Benchmark for TiFeSi (Ima2)

Density: calculated: BEEF-vdW 5.62 g/cm³; PBE 5.63 g/cm³ | measured: 5.51 g/cm³ (ordered Fe2P-type superstructure, orthorhombic, X-ray density); 5.57 g/cm³ (ordered Fe2P-type superstructure, orthorhombic, directly measured density)
Volume: calculated: BEEF-vdW 12.98 Å³/atom; PBE 12.95 Å³/atom | measured: 13.23 Å³/atom (diffraction)